Calculated properties

According to r2SCAN meta-GGA, Cu2SnS3 (space group Cc) has a mean atomic volume of 20 Å^3/atom. Experimentally, it has a volume of 20.11 Å³/atom (diffraction).
According to rev-vdW-DF2, SnRuN₂ (space group R3m) has a D_calc of 6.756 g/cm3, an average distance from each atom to its closest neighbor of 2.010 Å, an a-axis lattice constant of 3.234 Å, a unit-cell parameter c of 20.17 Å and an average of the 3 shortest interatomic distances from the Sn site of 2.185 Å.
According to r2SCAN+rVV10, ordered AgTa₀.₅Nb₀.₅O₃ (space group R3̄) has an electron effective mass of 0.48 m₀.
According to GGA-PBE, scandium orthoniobate (space group P4̄m2) (at 2 gigapascals) (remark: doubtful) has an electron effective mass of 0.64 m₀.